Crystal & Space group & Case & Method & Cell volume per atom [Å³/atom] & experiment \\
\hline
Sn2GeSi & P3m1 & - & HSE03 & 28 & - \\
Zr3S2SeTe3 & Cm & at 6 GPa & r2SCAN+D3(BJ) & 24 & - \\
AlZn$_{3}$GaSe$_{6}$ & R3m & - & r2SCAN+D3(BJ) & 22 & - \\
ZnSnAs$_{2}$ & R3m & - & PBEsol+D3(BJ) & 24 & ZnSnAs2 (I-42d): volume = 25.04 Å³/atom (diffraction) \\